Calculated properties

trigonal Cl6GeRbV(11-20) surface (P312) (6.5 Å film) was studied in DFT (PBEsol), where its net moment equals 0.22 μB per atom.
cubic AgCs2F6Sc (Fm-3m) was studied in DD-RSH-CAM, where its computed widest gap near the Fermi level equals 9.196 eV and its computed gap between filled and empty levels equals 9.196 eV.
monoclinic La3Mo2N6W (C2/m) was studied in HSE06 hybrid DFT, where its bulk modulus equals 198 GPa.
Within HSE06 hybrid DFT, a (110) film of Co4Cu (about 12 Å thick ({210} on the underlying cubic axes), with Ru for the outermost Co) is found to have a work function of 4.18 eV.
tetragonal Ga5Mn2(100) surface (P4/mbm) (4.3 Å film) was studied in HSE06 hybrid DFT, where its density of states within about 0.2 eV of the Fermi level equals 0.373 states/eV per atom and its largest spin moment on one atom equals 4.157 μB.
orthorhombic Pd11V(010) surface (Cmmm) (5.8 Å film) was studied in HSE06 hybrid DFT (remark: doubtful: it includes the strain energy of another functional's geometry), where its surface energy equals 1.46 J/m².
rhombohedral ClHYZr(11-20) surface (R3m) (3.5 Å film) was studied in DFT (PBEsol), where its density of states within about 0.2 eV of the Fermi level equals 1.063 states/eV per atom.
Within r2SCAN meta-GGA, trigonal Bi2O6Sr (P-31m) is found to have a lattice constant a of 5.586 Å and a lattice constant c of 5.368 Å. Experiment gives it a = 5.541, c = 5.34 Å (diffraction).
rhombohedral Co8NbZr3 (R3m) was studied in r2SCAN meta-GGA, where its energy of formation equals -0.10 eV per atom.
Within HSE06 hybrid DFT, tetragonal GaMg2PtSr (I4mm) (remark: doubtful: it includes the strain energy of another functional's geometry) is found to have an energy of formation of -0.60 eV per atom.
As substituting for O (next to 2 Ni and 1 W) in NiWO4 (P2/c) (1 in 16) was studied in GAM (remark: not the ground state; doubtful: the moment doesn't fit the electron count, so bands are partly filled on this k-mesh), where its net spin moment of the cell equals 6.28 μB and its largest spin moment on one atom equals 1.481 μB.
Within PET-MAD-S 1.6 (machine-learned potential), neutral antisite indium on the aluminum sublattice (next to 4 P) in monoclinic Al2In5P4Sb3 (Cm) (42-atom cell, from the pure elements) is found to have a defect formation energy of 0.24 eV.
A lutetium-for-zirconium substitution (site 1 of 2) in rhombohedral C5MoTi2Zr2 (R3m) (1 in 8) was studied in DFT (PBEsol), where its density of states within about 0.4 eV of the Fermi level equals 0.259 states/eV per atom.
Within rev-vdW-DF2, trigonal Sn4Te5 (P-3m1) is found to have a density of states within about 0.4 eV of the Fermi level of 0.522 states/eV per atom.
Within HSE06 hybrid DFT, a calcium-for-bismuth substitution in rhombohedral AlBiO3 (1 in 8) (remark: doubtful: it includes the strain energy of another functional's geometry) is found to have a substitution energy of -2.42 eV.
Neutral antisite nickel on the copper sublattice in tetragonal Al2CuNi3 (P4/mmm) (24-atom cell) was studied in BLYP (remark: doubtful: the average over energy may be far from the value at the Fermi level itself, and can even change the other way), where its density of states within about 0.4 eV of the Fermi level equals 0.551 states/eV per atom.
Within DD-RSH-CAM, the neutral fluorine interstitial in rhombohedral BrClFrI (R3m) (32-atom cell) is found to have a computed widest gap near the Fermi level of 3.725 eV, a computed gap between filled and empty levels of 3.725 eV, a net spin moment of the cell of 1 μB and a largest spin moment on one atom of 0.348 μB.
Within DFT-LDA, an antimony-for-germanium substitution in rhombohedral CGe3Te4Y8 (R-3m) (1 in 6) (remark: doubtful: it includes the strain energy of another functional's geometry) is found to have a substitution energy of -0.58 eV.
Within r2SCAN+D3(BJ)+SOC, tetragonal Ge2Sn(001) surface (I4_1/amd) (4.5 Å film, hydrogen-capped) is found to have an ionization potential of 5.37 eV.
orthorhombic AsGa2InN2(010) surface (Imm2) (3.6 Å film) was studied in HSE06 hybrid DFT, where its surface energy equals 0.48 J/m².
Within DFT (PBEsol), the (10-10) surface of Sc2Mn3Ge (P63/mmc) (12.7 Å film) is found to have a computed band gap of 0.00 eV.
Within TM, orthorhombic CrO4Pd(010) surface (Cmmm) (9.5 Å film) (remark: doubtful: it includes the strain energy of another functional's geometry) is found to have a surface energy of 1.09 J/m².
Within HISS, tetragonal C4CoRuSc2 (P-4m2) is found to have a computed band gap of 0.00 eV.
A neutral Nb-on-Pt antisite (next to 4 Nb and 8 Pt) in NbPt5Cu2 (C2/m) (32-atom cell) was studied in BEEF-vdW, where its density of states within about 0.4 eV of the Fermi level equals 0.599 states/eV per atom.